Simulation summary

cotunnite-type plumbous bromide by vdW-DF2 → atomic volume 35 Å^3/atom [lab value: volume = 30.34 Å³/atom (diffraction)]
cobaltous fluoride [P4_2/mnm] by HSEsol → atomic volume 11 Å^3/atom [lab value: volume = 11.68 Å³/atom (293 K, diffraction)]